Calculated properties

1. GeSi5 (I-4m2): HSE06@PBE calculated minimum direct energy gap 1.189 eV
2. K2SeBr6 (Fm-3m), +2.25% biaxial strain in the (001) plane, other dimensions held: HSE06@PBE calculated minimum direct energy gap 3.026 eV
3. AgCl2Cu (P3m1), +2.4% biaxial strain parallel to (0001): PBE0 calculated minimum direct energy gap 2.804 eV
4. Ba2O6SnTi (Fm-3m), external pressure of 6 GPa: GGA-PBEsol calculated minimum direct energy gap 3.264 eV
5. wurtzite AlAs, +1.5% biaxial strain parallel to (0001): DFT-LDA calculated minimum direct energy gap 1.443 eV [observed: unstrained AlAs (F-43m): smallest direct gap = 3.1 eV]
6. LiSbO2 (P4mm): vdW-DF-cx (remark: doubtful: it relaxed to a cell whose proportions differ from the given one's by over 8%) calculated minimum direct energy gap 1.445 eV
7. epsilon-FeSi: AM05 (remark: doubtful: the gap is so narrow that the bands may be crossed or inverted) calculated minimum direct energy gap 0.148 eV [observed: smallest direct gap = 0.07 eV (cubic FeSi (B20), single crystal, 7 K, spectroscopic ellipsometry)]
8. HfO5W (Pmn21), +1% biaxial strain parallel to (010): PBE0@PBE calculated minimum direct energy gap 3.046 eV
9. K2PbSnBr6 (P4/mmm), on the lattice of K2PbSnI6: HSE06@PBE calculated minimum direct energy gap 2.289 eV
10. ScGaN2 (P3m1), on the lattice of ScAlN2: GW (G0W0@PBE) calculated minimum direct energy gap 3.314 eV
11. GeO4Ti (Cmmm), using the GeSiO4 cell parameters: r2SCAN0 calculated minimum direct energy gap 4.297 eV
12. 4H-SZn, P63mc starting geometry: HSE calculated minimum direct energy gap 3.270 eV [observed: band gap = 3.85 eV (4H)]
13. B2GaN2P (P3m1), external pressure of 5 GPa: GGA-PBE calculated minimum direct energy gap 1.416 eV
14. zinc-blende GaN (F-43m): r²SCAN calculated minimum direct energy gap 2.164 eV [observed: band gap = 3.3 eV (zincblende, 0 K, direct)]
15. Br2Te (P42/mnm), external pressure of 1 GPa: HSE calculated minimum direct energy gap 1.475 eV
16. Mg2SSe6Sn, nanosheet: HSE06@PBE calculated minimum direct energy gap 2.435 eV
17. Mg5S2Se2Te (I4mm): GGA-PBEsol calculated minimum direct energy gap 1.772 eV
18. Hf2SSe3 (P-3m1): PBE+D3(BJ) calculated minimum direct energy gap 1.181 eV [observed: Hf2SSe3 (alloy, P-3m1): band gap = 1.35 eV (300 K, optical absorption edge)]
19. GeO4Si (Cmmm): HSE calculated minimum direct energy gap 5.441 eV
20. LaNaO6Sn2 (Fm-3m): HSE calculated minimum direct energy gap 3.494 eV
21. LaO4Ta (P2/c): HSE06@PBE calculated minimum direct energy gap 6.124 eV
22. BaHf2O6Pb (P4/mmm): WC calculated minimum direct energy gap 3.506 eV
23. YInSc2Al2N6 (C2), -0.8% uniaxial strain along [010]: rSCAN calculated minimum direct energy gap 2.458 eV
24. O6ScY3 (R3), +0.5% biaxial strain parallel to (10-10): DFT-LDA calculated minimum direct energy gap 4.617 eV